Simulation summary

- cubic perovskite lanthanum gallium oxide: MACE-MPA-0+D3(BJ) (machine-learned potential) aggregate compressional wave velocity V_P 6.771 km s⁻¹, speed of sound (shear waves, polycrystal) 3.735 km s⁻¹, Θ_D (elastic) 545.1 K
- zinc-blende mercury(II) telluride: PET-OMat-S (machine-learned potential) aggregate compressional wave velocity V_P 2.840 km s⁻¹, speed of sound (shear waves, polycrystal) 1.547 km s⁻¹, Θ_D (elastic) 154.1 K [experimental value: longitudinal speed of sound 2.76 km/s (298 K), Debye temperature 141 K (sphalerite)]
- rock-salt YN (space group Fm-3m): PET-MAD-S 1.6 (machine-learned potential) aggregate compressional wave velocity V_P 7.316 km s⁻¹, speed of sound (shear waves, polycrystal) 4.565 km s⁻¹, Θ_D (elastic) 610.3 K
- wolfram: GFN1-xTB (tight binding) aggregate compressional wave velocity V_P 5.177 km s⁻¹, speed of sound (shear waves, polycrystal) 2.848 km s⁻¹, Θ_D (elastic) 367.1 K [experimental value: longitudinal speed of sound 5.41 km/s (bulk (plate) velocity, drawn), transverse speed of sound 2910 m/s, or 2.91 km/s, Debye temperature 315 K (bcc, calorimetric)]
- cubic perovskite BaNbO3 (space group Pm-3m): CHGNet 0.3.0 (machine-learned potential) aggregate compressional wave velocity V_P 5.636 km s⁻¹, speed of sound (shear waves, polycrystal) 2.764 km s⁻¹, Θ_D (elastic) 380.6 K
- titanium(III) nitride, on the lattice of ScN: MACE-MPA-0 (machine-learned potential) aggregate compressional wave velocity V_P 7.255 km s⁻¹, speed of sound (shear waves, polycrystal) 4.370 km s⁻¹, Θ_D (elastic) 637.1 K [experimental value: unstrained TiN (B1, Fm-3m): Debye temperature 636 K (calorimetric, computed per mole of metal atoms, not per mole of all atoms, low-temperature specific heat)]
- trigonal ZrCrN2 (space group P-3m1): GGA-PBEsol (remark: not the ground state) aggregate compressional wave velocity V_P 7.999 km s⁻¹, speed of sound (shear waves, polycrystal) 4.674 km s⁻¹, Θ_D (elastic) 707.4 K
- Pb3GeSe4 (space group Pm-3m): GGA-PBEsol (remark: doubtful) aggregate compressional wave velocity V_P 3.583 km s⁻¹, speed of sound (shear waves, polycrystal) 2.032 km s⁻¹, Θ_D (elastic) 224.9 K
- half-Heusler yttrium platinum bismuth: GGA-PBE aggregate compressional wave velocity V_P 3.655 km s⁻¹, speed of sound (shear waves, polycrystal) 1.953 km s⁻¹, Θ_D (elastic) 220.5 K [experimental value: Debye temperature 222 K (single crystal, calorimetric, relaxation calorimetry)]
- cubic Li2LaCd (space group Fm-3m), on the lattice of Li2LaIn: MACE-MPA-0 (machine-learned potential) aggregate compressional wave velocity V_P 3.121 km s⁻¹, speed of sound (shear waves, polycrystal) 1.552 km s⁻¹, Θ_D (elastic) 184.6 K
- cubic TaMoCo4 (space group F-43m): SevenNet-l3i5 (machine-learned potential) aggregate compressional wave velocity V_P 5.542 km s⁻¹, speed of sound (shear waves, polycrystal) 2.867 km s⁻¹, Θ_D (elastic) 413.0 K
- MoPtSi (space group F-43m), on the lattice of MoNiSi: MACE-MPA-0 (machine-learned potential) aggregate compressional wave velocity V_P 6.054 km s⁻¹, speed of sound (shear waves, polycrystal) 1.807 km s⁻¹, Θ_D (elastic) 251.0 K
- cubic cesium cadmium trichloride (space group Pm-3m): SevenNet-0 (machine-learned potential) aggregate compressional wave velocity V_P 3.514 km s⁻¹, speed of sound (shear waves, polycrystal) 1.778 km s⁻¹, Θ_D (elastic) 190.0 K
- Fe (space group Fm-3m): PET-OMat-S (machine-learned potential) aggregate compressional wave velocity V_P 5.189 km s⁻¹, speed of sound (shear waves, polycrystal) 3.335 km s⁻¹, Θ_D (elastic) 500.8 K [experimental value: Fe (Im-3m): transverse speed of sound 3.24 km/s (polycrystal, 295 K), Debye temperature 470 K (compiled low-temperature limit); Fe (phase not stated): longitudinal speed of sound 5950 m/s, or 5.95 km/s (polycrystal, 293 K, isotropic, unbounded solid)]
- orthorhombic In2GaAlP4 (space group Pmm2): GGA-PBE aggregate compressional wave velocity V_P 5.500 km s⁻¹, speed of sound (shear waves, polycrystal) 3.118 km s⁻¹, Θ_D (elastic) 360.4 K
- B1 chromium(III) nitride: AM05 (remark: not the ground state; doubtful) aggregate compressional wave velocity V_P 7.815 km s⁻¹, speed of sound (shear waves, polycrystal) 4.067 km s⁻¹, Θ_D (elastic) 671.4 K
- cubic TiLi2Al (space group Fm-3m): MACE-MPA-0 (machine-learned potential) aggregate compressional wave velocity V_P 6.978 km s⁻¹, speed of sound (shear waves, polycrystal) 4.551 km s⁻¹, Θ_D (elastic) 607.3 K
- double perovskite caesium silver indium bromide (space group Fm-3m): optB88-vdW aggregate compressional wave velocity V_P 2.940 km s⁻¹, speed of sound (shear waves, polycrystal) 1.492 km s⁻¹, Θ_D (elastic) 152.8 K
- cubic Cs2NaAlF6 (space group Fm-3m), on the lattice of Cs2NaFeF6: CHGNet 0.3.0 (machine-learned potential) aggregate compressional wave velocity V_P 3.100 km s⁻¹, speed of sound (shear waves, polycrystal) 1.402 km s⁻¹, Θ_D (elastic) 181.3 K
- cubic cadmium zirconate: GGA-PBEsol aggregate compressional wave velocity V_P 6.425 km s⁻¹, speed of sound (shear waves, polycrystal) 3.188 km s⁻¹, Θ_D (elastic) 445.3 K
- cubic Laves phase lanthanum dialuminide: PET-OMAD-S (machine-learned potential) aggregate compressional wave velocity V_P 4.575 km s⁻¹, speed of sound (shear waves, polycrystal) 2.525 km s⁻¹, Θ_D (elastic) 301.1 K [experimental value: Debye temperature 374 K (cubic Laves)]
- cubic trilithium phosphide (space group Fm-3m): SevenNet-0 (machine-learned potential) aggregate compressional wave velocity V_P 6.332 km s⁻¹, speed of sound (shear waves, polycrystal) 3.685 km s⁻¹, Θ_D (elastic) 515.1 K
- cubic hafnium(IV) carbide (space group Fm-3m), on the lattice of TiC: PET-OMat-S (machine-learned potential) aggregate compressional wave velocity V_P 7.690 km s⁻¹, speed of sound (shear waves, polycrystal) 4.378 km s⁻¹, Θ_D (elastic) 668.0 K [experimental value: unstrained HfC (NaCl type, Fm-3m): Debye temperature 552 K (from elastic constants)]
- B2 RuAl (space group Pm-3m): SevenNet-l3i5 (machine-learned potential) aggregate compressional wave velocity V_P 6.129 km s⁻¹, speed of sound (shear waves, polycrystal) 2.871 km s⁻¹, Θ_D (elastic) 403.4 K